DFT results

- Ca₂ZrHfO₆ (space group R3m, no. 160): DFT (PBEsol) (remark: doubtful: it includes the strain energy of another functional's geometry) E_f -3.33 eV/atom
- ZrNiAl-type YPdAl: r2SCAN meta-GGA E_f -0.92 eV/atom
- NbSSe (space group P3̄m1, no. 164): PET-OMat-S (machine-learned potential) (remark: doubtful: it includes the strain energy of another functional's geometry) E_f -0.91 eV/atom
- MoN (space group P6₃/mmc, no. 194): r2SCAN meta-GGA (remark: doubtful: it includes the strain energy of another functional's geometry) E_f -0.50 eV/atom [expt.: MoN (phase not stated): formation enthalpy = -17 kcal/mol]
- CuInSSe (space group P3m1, no. 156): PET-OMAD-S (machine-learned potential) E_f -0.38 eV/atom
- ordered Al₀.₇₅Ga₀.₂₅As (space group P4̄3m, no. 215): MACE-MPA-0 (machine-learned potential) E_f -0.46 eV/atom
- In3Al2N2As3 (space group Cm): MACE-MPA-0 (machine-learned potential) E_f -0.30 eV/atom
- tetragonal SiS₂ (space group I4̄2d, no. 122): DFT-LDA E_f -0.75 eV/atom [expt.: SiS2 (Ibam): formation enthalpy = -250 kJ/mol (298 K, thermochemical tables)]